Simulation summary

We ran PBEsol on the copper rhenium oxide CuReO4 [Fd-3m, #227] and found that its mass per unit volume is 6.598 g/cm³, its mean nearest-neighbour (NN) spacing is 1.794 angstrom, its a is 8.580 angstrom and its average distance from the Cu site to its 8 nearest neighbors is 2.764 angstrom. When CuReO4 (phase not stated) is measured, the density is 5.7 g/cm³.

We ran MEAM (force field) on the Fe-Co-Ni compound FeCoNi [Imm2, #44] (+1.5% uniaxial deformation along [010]) and found that its strain energy is 0.938 meV/atom and its σ_uniaxial (tensile > 0) is 1.812 GPa.

When the mercury zinc selenide HgZnSe2 [P3m1, #156] (-1% equibiaxial strain in (0001)) is calculated with Stillinger-Weber (force field), the strain energy is 1.772 meV/atom and the mean in-plane stress σ∥ (positive = tensile) is -1.131 GPa.

When SnBiSbTe4 [I-4m2, #119] is calculated with MACE-MPA-0 (machine-learned potential) (remark: without LO-TO splitting), the highest Γ-point phonon frequency is 105 cm-1.

When the indium copper oxide InCuO [P2/c, #13] (+1.5% uniaxial deformation along [100]) is calculated with MACE-MPA-0 (machine-learned potential) (remark: doubtful: it relaxed to a cell whose proportions differ from the given one's by over 8%), the volume is 18 Å^3/atom.

We ran r²SCAN on the gold vanadium fluoride AuVF4 [Pmmn, #59] and found that its maximum spin magnetic moment on a single atom is 1.850 Bohr magnetons.

We ran r²SCAN on bixbyite La2O3 (+1.6% equibiaxial strain in (111)) and found that its calculated band-gap energy is 3.9 eV. In the lab, La2O3 (C-form, Ia-3) shows an optical gap of 5.6 eV (film, onset of strong absorption, UV absorption edge).

We ran PBE on chalcopyrite CdGeP2 [I-42d] and found that its mass per unit volume is 4.437 g/cm³, its mean nearest-neighbour (NN) spacing is 2.418 angstrom, its a is 5.804 angstrom, its lattice parameter c is 10.98 angstrom and its average distance from the Cd site to its 4 nearest neighbors is 2.582 angstrom. In the lab, it shows a density of 4.48 g/cm³ (chalcopyrite) and a = 5.74 Å.

When CoNi3SiV3 [Pm, #6] is calculated with MACE-MPA-0 (machine-learned potential) (remark: without LO-TO splitting), the highest Γ-point phonon frequency is 319 cm-1.

When HfSi3C4 [P3m1, #156] is calculated with PBEsol, the volume is 12 Å^3/atom.

We ran PBE+D3(BJ) on the Ni-In-Bi compound NiIn2Bi2 [I4mm, #107] and found that its D(E) averaged from about 0.2 eV below to about 0.2 eV above EF is 0.548 states/eV per atom.

When ZrBrCl [P4/nmm, #129] (cell parameters taken from TiBrCl) is calculated with PBE, the lowest zone-center optical phonon frequency (negative if imaginary) is -120.7 cm-1.

When Cr2SbTe [P-6m2, #187] (-2.4% equibiaxial strain in (0001)) is calculated with r²SCAN+rVV10, the D(E) averaged from about 0.2 eV below to about 0.2 eV above EF is 0.298 states/eV per atom, the mean Fermi velocity ⟨vF⟩ is 4.309 10⁵ m/s, the spin polarization near EF is 88.55 %, the maximum spin magnetic moment on a single atom is 3.629 Bohr magnetons, the strain energy is 10.32 meV/atom and the mean in-plane stress σ∥ (positive = tensile) is -3.075 GPa.

We ran SevenNet-l3i5 (machine-learned potential) on the hafnium tungsten nitride HfWN2 [P-6, #174] (+0.8% equibiaxial strain in (0001)) and found that its volume is 12 Å^3/atom.

We ran PBEsol on cubic SrF2 [Fm-3m] (-1.2% biaxial strain in the (110) plane) and found that its strain energy is 2.256 meV/atom and its mean in-plane stress σ∥ (positive = tensile) is -1.580 GPa.

We ran LDA on δ2-MoN and found that its volume is 10 Å^3/atom. As measured, MoN (P63mc) has a volume of 10.01 Å³/atom (diffraction).

When Cd2SSe [R3m, #160] (+1.5% equibiaxial strain in (0001)) is calculated with PBEsol, the lowest zone-center optical phonon frequency (negative if imaginary) is 38.11 cm-1.

We ran PET-OMat-S (machine-learned potential) on the iron cobalt boride Fe3CoB4 [Pm, #6] and found that its modulus of rigidity (Hill average) is 144.0 GPa, its E_VRH is 365.3 GPa, its Hill-averaged Poisson ratio is 0.269, its longitudinal sound speed in the polycrystalline material is 8.017 km s⁻¹, its vt (polycrystal) is 4.510 km s⁻¹ and its Debye temperature derived from elastic moduli is 749.9 K.

When the zinc hafnium tin oxide Zn2HfSnO6 [R3, #146] (pressure: 4 GPa) is calculated with PBEsol, the ΔV/V is -2.060 %.

We ran PBEsol on MgCdNF [P3m1, #156] (-1.5% equibiaxial strain in (0001)) and found that its strain energy is 2.832 meV/atom and its mean in-plane stress σ∥ (positive = tensile) is -1.915 GPa.

We ran PBEsol on TiTaNbN3 [Pmm2] (+1% uniaxial strain along [001]) and found that its distance from Ta to its farthest first-shell neighbor is 2.197 angstrom and its average transverse strain is -0.215 %.

When CrNbC2 [P-6m2] is calculated with MACE-MPA-0 (machine-learned potential) (remark: without LO-TO splitting), the highest Γ-point phonon frequency is 525 cm-1.

We ran revTPSS on the magnesium tin oxide MgSn3O4 [P4mm, #99] and found that its average electron effective mass is 0.46 mₑ.

When the calcium manganese vanadium oxide Ca2MnVO6 [P4/mmm, #123] is calculated with PBE (remark: doubtful: it includes the strain energy of another functional's geometry), the E_f is -2.6 eV atom⁻¹.